| Crystal | Space group | Case | Functional | Remark | Result | measured |
|---|---|---|---|---|---|---|
| orthorhombic Sr2Si | Pnma | (010) surface, 10.3 Å film | HSEsol | - | electron affinity χ 2.33 eV | - |
| trigonal NiSeTe | P3m1 | chlorine at the tellurium position (Cl_Te), 1/9 substitution | DFT (PBEsol) | - | density of electronic states g(E) within roughly 0.4 eV on either side of the Fermi level 0.501 states/eV per atom | - |
| orthorhombic Cl4N4Ti3Zr | Cmm2 | atomically thin sheet, 1 ML | PBE+D3(BJ) | doubtful | VBM depth below vacuum 6.60 eV | - |
| B11 AgZr | - | - | PET-OMat-S (machine-learned potential) | - | V/N 20.3 Å³/atom | volume = 19.85 Å³/atom (diffraction) |